When wolframite indium orthotantalate is calculated with PBE0, the energy of formation is -2.47 eV per atom.
We ran r2SCAN0 on orthorhombic bismuth orthotantalate and found that its energy of formation is -2.42 eV per atom.
We ran vdW-DF-cx on pyrite-type osmium diselenide and found that its energy of formation is -0.21 eV per atom. When it is measured, the formation enthalpy is -136 kJ/mol (powder, 298 K, torsion effusion decomposition pressures).
When Cu$_{2}$O$_{2}$Sr in I4$_{1}$/amd, tetragonal is calculated with RPBE, the energy of formation is -1.27 eV per atom.
When O$_{21}$Se$_{6}$Sr$_{4}$V$_{2}$ in Fdd2, orthorhombic is calculated with rVV10, the energy of formation is -1.92 eV per atom.
We ran r²SCAN on UB2 in P6/mmm and found that its energy of formation is -0.62 eV per atom. In the lab, it shows a formation enthalpy of -161.6 kJ/mol (298 K).
We ran MACE-MPA-0 (a learned potential that was trained on PBE), at its own relaxed structure and not DFT's on dolomite calcium magnesium dicarbonate and found that its energy of formation is -2.10 eV per atom. When it is measured, the formation enthalpy is -2326.3 kJ/mol (dolomite, 298 K).
We ran AM05 on L12 AuCu$_{3}$ in Pm$\bar{3}$m, cubic and found that its energy of formation is -0.05 eV per atom. As measured, it has a formation enthalpy of -29 kJ/mol (320 K).
We ran r²SCAN on CeB4 in P4/mbm and found that its energy of formation is -0.67 eV per atom.
When GeIr in Pnma, orthorhombic is calculated with r2SCAN-L, the energy of formation is -0.30 eV per atom. Experimentally, it has a formation enthalpy of -66.21 kJ/mol (direct synthesis calorimetry).
We ran PET-OMATPES (a learned potential that was trained on r2SCAN), at its own relaxed structure and not DFT's on rutile nickelous fluoride in P4$_{2}$/mnm, tetragonal and found that its energy of formation is -2.25 eV per atom. In the lab, it shows a formation enthalpy of -157.2 kcal/mol (298 K).
When C15 HfV$_{2}$ in Fd$\bar{3}$m, cubic is calculated with RPBE, the energy of formation is 0.04 eV per atom.
We ran GGA-PBEsol on AlBO$_{4}$Pb in Pnma, orthorhombic and found that its energy of formation is -2.37 eV per atom.
We ran rVV10 on pyrite-type NiSe2 in Pa-3 and found that its energy of formation is -0.20 eV per atom. In the lab, it shows a formation enthalpy of -0.376 eV per atom (give or take 0.044, at 298 K).
We ran r2SCAN-L on argyrodite-type Ag$_{8}$S$_{6}$Si in Pna2$_{1}$, orthorhombic (remark: it relaxed far from the starting structure) and found that its energy of formation is -0.28 eV per atom.
We ran GGA-PBEsol on vacancy-ordered double perovskite cesium hexabromotellurate(IV) and found that its energy of formation is -1.11 eV per atom.